Calculated properties

Crystal, Space group, System, experimental value, Theory, Result
InB3P4, P-43m, -, -, PET-OMAD-S (machine-learned potential), polycrystalline shear modulus in the Voigt-Reuss-Hill approximation 70.70 GPa; E_VRH 178.5 GPa; maximum zone-centre phonon frequency ω_max of the modelled cell 656.5 cm-1; enthalpy of mixing ΔH_mix from the F-43m end members InP and BP 400.4 meV/atom; ν_H 0.263; Vickers hardness (empirical model) 10.68 GPa
CsHgBr3, Pm-3m, -, -, GGA-PBEsol, polycrystalline shear modulus in the Voigt-Reuss-Hill approximation 9.76 GPa; E_VRH 26.32 GPa; single-crystal elastic constant C11 46.71 GPa; single-crystal elastic constant C12 20.23 GPa; single-crystal elastic constant C44 7.94 GPa; ν_H 0.349
Mg3BiAs, C2/m, -, -, GGA-PBEsol, "polycrystalline shear modulus in the Voigt-Reuss-Hill approximation 18.53 GPa; E_VRH 48.90 GPa; maximum zone-centre phonon frequency ω_max of the modelled cell 299.3 cm-1; ν_H 0.320; polycrystalline longitudinal elastic wave velocity v_l 3.792 km/s; speed of sound (shear waves, polycrystal) 1.953 km/s"
hcp Ti, -, -, "shear modulus 43.8 GPa (293 K, isotropic aggregate), Young's modulus 116 GPa (α, hcp, annealed), C11 162.4 GPa (α, hexagonal close-packed, single crystal, 298 K, adiabatic), C12 90 GPa (α (hcp), single crystal, 298 K), C13 66 GPa (single crystal), C33 181 GPa (hcp)", PET-OMAD-S (machine-learned potential), polycrystalline shear modulus in the Voigt-Reuss-Hill approximation 47.71 GPa; E_VRH 124.9 GPa; single-crystal elastic constant C11 174.6 GPa; single-crystal elastic constant C12 79.08 GPa; single-crystal elastic constant C13 69.01 GPa; single-crystal elastic constant C33 195.7 GPa
α-Mg3Sb2, -, -, "shear modulus 15.7 GPa (resonant ultrasound spectroscopy), Young's modulus 41 GPa (approximate value)", GGA-PBEsol, polycrystalline shear modulus in the Voigt-Reuss-Hill approximation 18.34 GPa; E_VRH 48.49 GPa; single-crystal elastic constant C11 76.57 GPa; single-crystal elastic constant C12 40.08 GPa; single-crystal elastic constant C13 23.60 GPa; single-crystal elastic constant C33 82.24 GPa
antifluorite Li2Se, -, -, -, PET-OMAD-S (machine-learned potential), polycrystalline shear modulus in the Voigt-Reuss-Hill approximation 23.86 GPa; E_VRH 57.94 GPa; single-crystal elastic constant C11 63.38 GPa; single-crystal elastic constant C12 18.98 GPa; single-crystal elastic constant C44 25.03 GPa; maximum zone-centre phonon frequency ω_max of the modelled cell 445.6 cm-1
Na3AgBr4, Pm-3m, -, -, GGA-PBE, polycrystalline shear modulus in the Voigt-Reuss-Hill approximation 10.82 GPa; E_VRH 28.17 GPa; maximum zone-centre phonon frequency ω_max of the modelled cell 144.7 cm-1; enthalpy of mixing ΔH_mix from the Fm-3m end members AgBr and NaBr 0.946 meV/atom; ν_H 0.302; polycrystalline longitudinal elastic wave velocity v_l 3.136 km/s
AlB2-type VB2, -, at a pressure of 10 GPa, VB2 (P6/mmm) at ambient pressure: Young's modulus 510 GPa, PET-OMAD-S (machine-learned potential), polycrystalline shear modulus in the Voigt-Reuss-Hill approximation 248.0 GPa; E_VRH 579.1 GPa; single-crystal elastic constant C11 672.0 GPa; single-crystal elastic constant C12 129.3 GPa; single-crystal elastic constant C13 139.9 GPa; single-crystal elastic constant C33 478.4 GPa
L10 PdCd, -, -, -, SevenNet-0 (machine-learned potential), polycrystalline shear modulus in the Voigt-Reuss-Hill approximation 19.39 GPa; E_VRH 55.03 GPa; single-crystal elastic constant C11 125.6 GPa; single-crystal elastic constant C12 100.3 GPa; single-crystal elastic constant C13 112.7 GPa; single-crystal elastic constant C33 125.1 GPa
Ge3C, P-4m2, -, -, PET-OMAD-S (machine-learned potential), polycrystalline shear modulus in the Voigt-Reuss-Hill approximation 57.44 GPa; E_VRH 145.3 GPa; single-crystal elastic constant C11 168.7 GPa; single-crystal elastic constant C12 61.84 GPa; single-crystal elastic constant C13 74.49 GPa; single-crystal elastic constant C33 170.8 GPa
diamond cubic Si, Fd-3m, at a pressure of 6 GPa, "Si (Fd-3m) at ambient pressure: shear modulus 66.5 GPa, Young's modulus 162 GPa, C12 63 GPa (single crystal); Si (cubic, Fd-3m) at ambient pressure: C44 80 GPa; Si (diamond cubic, Fd-3m) at ambient pressure: Poisson's ratio 0.28 (300 K, (100) orientation); Si (diamond, Fd-3m) at ambient pressure: C11 165 GPa (single crystal)", PET-OMAD-S (machine-learned potential), polycrystalline shear modulus in the Voigt-Reuss-Hill approximation 51.15 GPa; E_VRH 133.3 GPa; single-crystal elastic constant C11 161.2 GPa; single-crystal elastic constant C12 88.35 GPa; single-crystal elastic constant C44 64.20 GPa; ν_H 0.303
Ti2NbAl5, P4/mmm, -, -, PET-OMAD-S (machine-learned potential), polycrystalline shear modulus in the Voigt-Reuss-Hill approximation 71.07 GPa; E_VRH 174.7 GPa; single-crystal elastic constant C11 172.2 GPa; single-crystal elastic constant C12 88.89 GPa; single-crystal elastic constant C13 65.46 GPa; single-crystal elastic constant C33 183.1 GPa